| Formula | Space group | Case | measured | Theory | Remark | Result |
|---|---|---|---|---|---|---|
| SiPb | P6_3/mmc, hexagonal | - | - | SevenNet-l3i5 (machine-learned potential) | - | C44 24.39 GPa; VRH Poisson's ratio 0.399; longitudinal wave velocity of the polycrystalline aggregate 2.655 km s⁻¹; polycrystalline shear wave velocity 1.089 km s⁻¹; Debye temperature from elastic constants 122.1 K |
| KSbN2O8 | R-3, rhombohedral | (0001) plane strained biaxially by +3% | - | PBE | - | ΔE vs. the undeformed cell 7.560 meV atom⁻¹; average in-plane normal stress (+ tensile, − compressive) 3.256 GPa |
| VPBr | P-6m2, hexagonal | lattice parameters set to TaPBr values | - | PBE | - | density of states N(E) averaged over approximately EF ± 0.2 eV 0.940 states/eV per atom |
| ordered In0.5Al0.5Sb | P-4m2, tetragonal | - | - | WC | - | average volume per atom 32.2 Å³ per atom |
| In2GaSb3 | Imm2, orthorhombic | - | - | PBEsol | - | lowest optical-branch frequency at the BZ center (negative for an imaginary mode) 39.35 1/cm |
| TiNbMo2 | C2/m, monoclinic | +4.5% [001]/[010] shear strain | - | r²SCAN | - | density of states N(E) averaged over approximately EF ± 0.2 eV 1.036 states/eV per atom; Fermi velocity averaged over the Fermi surface 4.720 10⁵ m/s; ΔE vs. the undeformed cell 7.016 meV atom⁻¹; shearing stress 3.090 GPa |
| Pb2ZrSnO6 | I4/m, tetragonal | 8 GPa | - | PBEsol | - | orientationally averaged effective hole mass (harmonic average) 0.785 m_0 |
| CuSe2 | Pnnm | +1.6% biaxial strain in the (001) plane | - | WC | - | density of states N(E) averaged over approximately EF ± 0.2 eV 0.482 states/eV per atom |
| YIn5N6 | P-3m1, trigonal | - | - | rSCAN | doubtful | orientationally averaged effective hole mass (harmonic average) 0.461 m_0 |
| BaCaRuO4 | I4mm, tetragonal | - | - | PBEsol | - | average volume per atom 13.6 Å³ per atom |
| GaAl2BP4 | P3m1, trigonal | - | - | PBE | - | average volume per atom 18.6 Å³ per atom |
| Mg3Ti2O7 | Cmc21 | - | - | revPBE | - | calculated E_gap 2.98 eV |
| La2Ti3AuSi4 | P-4m2, tetragonal | - | - | SevenNet-0 (machine-learned potential) | - | lowest optical-branch frequency at the BZ center (negative for an imaginary mode) 60.34 1/cm |
| Co4Pd | Cmcm, orthorhombic | uniaxially strained by -3% along [100] | - | SevenNet-l3i5 (machine-learned potential) | - | ΔE vs. the undeformed cell 4.572 meV atom⁻¹; uniaxial stress σ (positive in tension) -4.354 GPa |
| K2SeBr6 | Fm-3m | +1% uniaxial strain along [110] | - | r²SCAN | doubtful | orientationally averaged effective hole mass (harmonic average) 1.079 m_0 |
| Sn6C | P-31c, trigonal | lattice parameters set to Sn6O values | - | LDA | doubtful | density of states N(E) averaged over approximately EF ± 0.4 eV 0.524 states/eV per atom |
| zirconium orthogermanate | C2/m, monoclinic | lattice parameters set to ZrTiO4 values | - | PBEsol | - | mean nearest-neighbour (NN) spacing 1.898 Å; mean distance between the germanium site and the 6 closest atoms 1.983 Å |
| Ti2NbMo3 | Cmmm | +1.2% biaxial strain in the (001) plane | - | PBEsol | - | cell length a 3.206 Å; cell length b 4.626 Å; lattice parameter c 12.83 Å; crystallographic density Dx 8.317 g cm⁻³; mean nearest-neighbour (NN) spacing 2.656 Å; d_min(Ti–first shell) 2.628 Å |
| Li2TiWO6 | R3, rhombohedral | - | - | PW91 | - | C13 21.93 GPa; C33 124.0 GPa; C44 27.12 GPa; VRH Poisson's ratio 0.277; longitudinal wave velocity of the polycrystalline aggregate 5.331 km s⁻¹; polycrystalline shear wave velocity 2.962 km s⁻¹ |
| zinc-blende Si0.5Ge0.5 | - | - | - | AM05 | - | arithmetic mean of the Voigt and Reuss shear moduli 56.84 GPa; modulus of elasticity (Hill average) 137.8 GPa; energy difference ΔE with respect to the R-3m phase 6.74 meV atom⁻¹ |
| SC16 copper monobromide | - | 4 GPa | CuBr (F-43m) at ambient pressure: band gap 2.94 eV (298 K) | GFN1-xTB (tight binding) | - | calculated E_gap 0.96 eV |
| TiTaRu2 | Fm-3m, cubic | - | - | LDA | - | Fermi velocity averaged over the Fermi surface 3.364 10⁵ m/s |
| Si4CSn3 | Pm, monoclinic | uniaxially strained by +2.4% along [100] | - | PBEsol | - | density of states N(E) averaged over approximately EF ± 0.2 eV 0.221 states/eV per atom; ΔE vs. the undeformed cell 2.439 meV atom⁻¹; uniaxial stress σ (positive in tension) 1.570 GPa |
| hafnium(IV) oxide | P4_2/nmc, tetragonal | - | HfO2 (monoclinic, P21/c): smallest direct gap 5.61 eV (powder, 300 K, diffuse reflectance) | PBE | - | calculated minimum direct band gap 4.827 eV |